First-principles data

rhombohedral Bi₂Se₃, 2D form, 2 monolayers / PBE+D3(BJ) / VBM depth below vacuum: 5.55 eV
Ag1 Cl1, (001) thin film, ~11 Å thick, outermost Ag replaced by Na / vdW-DF-cx / VBM depth below vacuum: 4.71 eV
La2 O1 S2(010) slab [Pnma], 6.1-Å-thick slab / PBE / VBM depth below vacuum: 4.84 eV
ordered Mg₀.₅Zn₀.₅O(112̄0) slab [R3̄m], 7.4-Å-thick slab / HSE06@PBE / VBM depth below vacuum: 6.03 eV
Al5AsSb4 [R3m], (11-20) surface, 4.3 Å film / PBEsol / VBM depth below vacuum: 5.25 eV
Hf2Se3S, sheet / vdW-DF-cx / VBM depth below vacuum: 5.82 eV
zinc-blende InAs(110) slab [F4̄3m], 6.6-Å-thick slab / LDA / VBM depth below vacuum: 5.04 eV; vs lab value: ionisation energy = 5.42 eV ((110) face)
Cd3 S1 Se1 Te1(100) slab [Imm2], 8.9-Å-thick slab / PBE / VBM depth below vacuum: 5.44 eV